With MS1, we obtain for a neutral manganese vacancy (V_Mn) (7-fold site) in MnSe (space group No. 166) (cell size N_atoms = 24) (remark: not the ground state; doubtful: the average over energy may be far from the value at the Fermi level itself, and can even change the other way) a density of states within about 0.4 eV of the Fermi level of 0.480 states/eV per atom.
Calculations on the (100) surface plane of Sn2GaZr5 (space group No. 140) (thickness t = 11.1 Å) with DFT-r2SCAN yield a surface energy of 1.7 J/m2.
Calculations on a neutral hydrogen vacancy (V_H) (site 3 of 4) in ZnN2H4Te (space group No. 4) (vs. pure elements, 32 atoms/cell) with DFT-HSE06 yield a formation energy of 1.8 eV.
Calculations on VO2(R) with PET-OMat-S (machine-learned potential) yield a volume of 10 Å³/atom. In the lab, it shows a volume of 9.77 Å³/atom (diffraction).
Calculations on AgGa7 (space group Fm-3m) with WC (remark: doubtful) yield a density of states within about 0.4 eV of the Fermi level of 0.407 states/eV per atom.
With WC, we obtain for a neutral P vacancy (next to 3 Al and 1 Ga) in GaAl2P3 (space group P63mc) (36-atom cell) (remark: doubtful: the moment doesn't fit the electron count, so bands are partly filled on this k-mesh) a net spin moment of the cell of 0.875 μB and a largest spin moment on one atom of 0.080 μB.
Calculations on a neutral indium-on-tin antisite defect (In_Sn) in Sn4In2PdSr2 (space group No. 139) (cell size N_atoms = 36) with DFT-r2SCAN yield a largest shift of a host atom of 0.096 Å.
Calculations on the (100) surface plane of PtIrTiMg (space group No. 119) (thickness t = 8.3 Å) with DFT-PBEsol yield a work function of 4.5 eV.
With r²SCAN+D3(BJ), we obtain for a neutral tellurium-on-hafnium antisite defect (Te_Hf) in NbHf2Te2 (space group No. 139) (vs. pure elements, 25 atoms/cell) a formation energy of 1.1 eV.
With HISS+SOC, we obtain for Rb2SiS3 (space group C2/m) a calculated widest gap near the Fermi level of 4.436 eV and a calculated gap between filled and empty levels of 4.436 eV.
With DFT-PBEsol, we obtain for a neutral zinc vacancy (V_Zn) (site 2 of 8) in Zn8CdMgTe10 (space group No. 1) (vs. pure elements, 40 atoms/cell) a formation energy of 2.3 eV.
With HSE06+D3, we obtain for a sheet of SbSe2 (space group C2/m) (1 layer) an electron effective mass of 0.38 m_e.
Calculations on CuWTa2 (space group No. 123) with DFT-PBEsol yield an elastic constant C13 of 163.4 GPa, an elastic constant C33 of 310.7 GPa, an elastic constant C44 of 69.21 GPa, a Poisson's ratio (Hill average) of 0.355, a longitudinal speed of sound in a polycrystal of 4.451 km/s and a transverse speed of sound in a polycrystal of 2.109 km/s.
With DFT-r2SCAN, we obtain for AlGa2Pd4Ca (space group No. 166) a lattice constant a of 4.329 Å and a lattice constant c of 24.88 Å.
Calculations on a substitutional titanium impurity at the chromium site (Ti_Cr) in AlB2-type CrB2 (space group No. 191) (substitution level 1/8) with DFT-r2SCAN yield a lattice constant a of 2.984 Å, a lattice constant c of 3.082 Å, a mean distance from the doped site to its 12 nearest neighbours of 2.329 Å and a change in volume per atom of 1.182 %.
With DFT-PBEsol, we obtain for V2CS (space group P63/mmc) a lattice constant a of 3.074 Å and a lattice constant c of 10.66 Å.